{"formula": "Li6YLuAs4 (lithium yttrium lutetium arsenide)", "sg": "#12", "case": "(100)-plane biaxial strain: +2%", "xc": "DD-RSH-CAM+SOC", "calculated direct band gap [eV]": 0.595}
{"formula": "MgZrN2 (magnesium zirconium nitride)", "sg": "#166", "xc": "B3PW91", "calculated direct band gap [eV]": 3.615}
{"formula": "SbNS2F6", "sg": "#12", "xc": "optB88-vdW", "calculated direct band gap [eV]": 2.555}
{"formula": "PbHgZn2S4 (lead mercury zinc sulfide)", "sg": "#160", "xc": "PBEsol+U", "calculated direct band gap [eV]": 0.998}
{"formula": "BaSn2Te3 (barium tin telluride)", "sg": "#164", "xc": "DSH", "calculated direct band gap [eV]": 1.078}
{"formula": "Sc2In2AlN5 (scandium indium aluminum nitride)", "sg": "#160", "xc": "r2SCAN+D3(BJ)-ATM", "calculated direct band gap [eV]": 2.747}
{"formula": "B5N4As", "sg": "#82", "xc": "LDA", "calculated direct band gap [eV]": 3.446}
{"formula": "GaAlN2 (gallium aluminum nitride)", "sg": "#123", "case": "[100] axis strained uniaxially by +1.5%", "xc": "N12", "calculated direct band gap [eV]": 2.250}
{"formula": "InSbS3", "sg": "#12", "xc": "DD-RSH-CAM", "calculated direct band gap [eV]": 2.014}
{"formula": "Zn3Pb3Te5Se", "sg": "#8", "xc": "SCAN0", "calculated direct band gap [eV]": 1.740}
{"formula": "AuLa2LiO2Se2", "sg": "#115", "case": "+2.4% (001) biaxial strain, out-of-plane dimension fixed", "xc": "LDA", "calculated direct band gap [eV]": 1.125}
{"formula": "Mg5Se2Te3", "sg": "I-4m2", "xc": "HSE06", "calculated direct band gap [eV]": 3.043}
{"formula": "RbCs2AsF6", "sg": "#225", "xc": "MN15-L", "calculated direct band gap [eV]": 4.339}
{"formula": "MgPt3O6 (magnesium platinum oxide)", "sg": "#65", "xc": "BEEF-vdW", "calculated direct band gap [eV]": 0.352}
{"formula": "Ba2CaWO6", "sg": "C2/m", "case": "-1% uniaxial strain along [001]", "xc": "HSE06", "calculated direct band gap [eV]": 4.363, "measured": "unstrained Ba2CaWO6 (I4/m): optical gap = 3.6 eV (at room temperature, from the onset of optical absorption)"}
{"formula": "antimony tetroxide", "sg": "#15", "case": "keeping the BiO2 lattice", "xc": "DD-RSH-CAM", "calculated direct band gap [eV]": 3.584, "measured": "unstrained SbO2 (Pna21): band gap = 3.26 eV (powder, UV-vis absorption at room temperature)"}